In$_{3}$BN$_{4}$ (space group P-43m); DFT (LDA); electronic density of states near the Fermi level (within about 0.2 eV) 0.044 states/eV per atom; Voigt–Reuss–Hill shear modulus 83.67 GPa; aggregate Young's modulus Y (VRH) 217.7 GPa; C11 258.9 GPa; C12 144.1 GPa; C44 107.7 GPa
B2CO (space group I-42d); DFT-PBEsol; theoretical energy gap 2.8 eV
γ-tellurium dioxide (space group P2$_{1}$2$_{1}$2$_{1}$), -2.4% uniaxial strain along [100]; DFT-PBEsol (remark: without LO-TO splitting); maximum zone-center phonon frequency (no LO-TO splitting) 777 cm-1 [observed: TeO2 (P41212): highest zone-centre phonon 786 cm⁻¹ (at 85 K, by Raman scattering, on a single crystal)]
SrPtCu (space group P-6m2), on the lattice of SrPtZn; DFT-PBEsol; electronic density of states near the Fermi level (within about 0.2 eV) 0.386 states/eV per atom; avg. Fermi velocity v$_{F}$ 6.608 10⁵ m/s; isotropically averaged Drude plasma energy 4.491 eV; intraband plasma energy for polarisation parallel to the basal plane 4.982 eV; c-axis Drude plasma frequency 3.298 eV; direction-averaged ρλ 17.16 10⁻¹⁶ Ω m²
AuIn4AlTe8 (space group P-42m); mBEEF (remark: doubtful: it includes the strain energy of another functional's geometry); formation energy -0.4 eV atom⁻¹
silver thiophosphate (space group P-43m), +1% biaxial strain in the (111) plane; PET-MAD-S 1.6 (machine-learned potential) (remark: without LO-TO splitting); maximum zone-center phonon frequency (no LO-TO splitting) 470 cm-1
Cu2ZnSiSSe3 (space group Cm); WC; theoretical minimum direct energy gap 0.536 eV
CaYCuAl (space group F-43m); DFT-HSE06; electronic density of states near the Fermi level (within about 0.2 eV) 0.461 states/eV per atom; avg. Fermi velocity v$_{F}$ 5.970 10⁵ m/s; Voigt–Reuss–Hill shear modulus 28.21 GPa; aggregate Young's modulus Y (VRH) 71.68 GPa; C11 70.87 GPa; C12 42.65 GPa
Si4GeSn3 (space group R3m), +1% biaxial strain in the (0001) plane; DFT-r2SCAN; electronic density of states near the Fermi level (within about 0.2 eV) 0.144 states/eV per atom; energy relative to the unstrained structure 2.083 meV atom⁻¹; average in-plane stress (σ$_{xx}$ + σ$_{yy}$)/2 (tensile > 0) 1.212 GPa
NaSr$_{2}$AcTe$_{2}$Se$_{2}$ (space group P2/m); MACE-MPA-0 (machine-learned potential); formation energy -1.7 eV atom⁻¹
Na$_{2}$InGaH$_{4}$ (space group Amm2); GW (G₀W₀@r²SCAN); theoretical energy gap 2.0 eV
K$_{2}$LiSb (space group F-43m); DFT-HSE06; average volume per atom 31 A^3/atom
ZnAu$_{2}$Al (space group P6$_{3}$/mmc); DFT-r2SCAN; formation energy -0.2 eV atom⁻¹
CsRbCa$_{2}$As$_{2}$ (space group P4mm); DFT-PBEsol; C13 15.21 GPa; C33 35.57 GPa; C44 6.21 GPa; Poisson's ratio from the Hill-averaged bulk and shear moduli 0.288; polycrystalline longitudinal sound velocity 3.238 km/s; polycrystalline shear wave velocity 1.767 km/s
K$_{2}$Li$_{2}$SeTe (space group P4mm), -1.2% uniaxial strain along [110]; DFT-r2SCAN; mean ε$_{trans}$ 0.267 %
LN-type zinc metastannate, +2.25% uniaxial strain along [0001], other dimensions held; SevenNet-l3i5 (machine-learned potential); energy relative to the unstrained structure 4.159 meV atom⁻¹; uniaxial stress (tension positive) 4.998 GPa